Within r²SCAN, Fe2Ir (Cmcm) is found to have a volume of 13 Å³/atom.
MnFe4Si3 (Amm2) was studied in r²SCAN, where its volume equals 12 Å³/atom.
MgHgTe2 (R3m) was studied in r²SCAN+rVV10, where its volume equals 34 Å³/atom.
Within r²SCANh, Ti$_8$La$_7$BaSb$_8$O$_{48}$ (C2) is found to have a volume of 14 Å³/atom.
Within r²SCAN0, HgRb$_2$F$_4$ (I4/mmm) is found to have a volume of 20 Å³/atom.
Within r²SCAN+rVV10, Bi$_3$Hf$_4$Sb (P4mm) (spin-unpolarized) is found to have a volume of 25 Å³/atom.
Within r²SCAN, BaAgO2 (Cmcm) is found to have a volume of 18 Å³/atom.
Y7Zr8OsN16 (P-1) was studied in r²SCAN, where its volume equals 13 Å³/atom.
Bi$_{12}$Rh$_4$Ca (Im-3) was studied in r²SCAN, where its volume equals 27 Å³/atom.
Cr2Mn3Ga (P-3m1) was studied in r²SCAN, where its volume equals 14 Å³/atom.
Within r²SCAN, Ba4TiRu3O12 (R-3m) is found to have a volume of 14 Å³/atom.
Within HSE, Mo$_2$InAgO$_8$ (C2/c) is found to have a volume of 17 Å³/atom.
skutterudite Ir$_2$Sn$_3$Te$_3$ was studied in r²SCAN+rVV10, where its volume equals 26 Å³/atom.
ZrAl$_{12}$Sr$_7$O$_{24}$Se$_2$ (Cm) was studied in r²SCAN, where its volume equals 17 Å³/atom.
Within r²SCAN+rVV10, HfSc$_4$N$_4$ (R-3m) is found to have a volume of 13 Å³/atom.
La5InTe4 (I4/m) was studied in r²SCAN+rVV10, where its volume equals 34 Å³/atom.
Within r²SCAN, TaPt8 (I4/mmm) is found to have a volume of 15 Å³/atom.
Within r²SCAN+rVV10, Ag$_5$Se$_3$ (P-1) is found to have a volume of 21 Å³/atom.
Within r²SCAN, Ti$_{23}$ZrZn$_{12}$O$_{60}$ (Cm) is found to have a volume of 13 Å³/atom.
Sr$_2$NBr (R-3m) was studied in r²SCAN+rVV10, where its volume equals 24 Å³/atom. As measured, it has a volume of 24.37 Å³/atom (diffraction).
Within r²SCAN+U, Mo$_{11}$W$_{12}$RuO$_{48}$ (Cmmm) is found to have a volume of 12 Å³/atom.
GaFe$_3$Si$_2$ (P4/mmm) was studied in r²SCAN, where its volume equals 11 Å³/atom.
Within r²SCAN+rVV10, Rb3Pd4F12 (Im-3m) is found to have a volume of 16 Å³/atom.
α-Ti$_4$Bi$_2$O$_{11}$ was studied in HSE, where its volume equals 12 Å³/atom. In the lab, it shows a volume of 12.19 Å³/atom (diffraction).
Within HSE, Ba$_{24}$W$_7$O$_{48}$S (Fm-3m) is found to have a volume of 17 Å³/atom.
Y$_2$Ge$_3$ (P-1) was studied in r²SCAN, where its volume equals 22 Å³/atom.
Within r²SCAN, dhcp Sm is found to have a volume of 34 Å³/atom. Experimentally, Sm (R-3m) has a volume of 33.12 Å³/atom (diffraction).
Ni$_2$YSrP$_2$ (P6$_3$/mmc) was studied in r²SCAN, where its volume equals 18 Å³/atom.
Within r²SCAN+rVV10, La$_2$OBr$_2$ (P-3m1) is found to have a volume of 26 Å³/atom.
V$_3$Ca$_5$O$_{12}$ (Pnma) was studied in r²SCAN, where its volume equals 14 Å³/atom.
Within r²SCAN+rVV10, Zr$_3$CrSe$_8$ (R-3m) is found to have a volume of 25 Å³/atom.
SnMgRb$_2$Te$_4$ (I-42m) was studied in r²SCAN, where its volume equals 37 Å³/atom.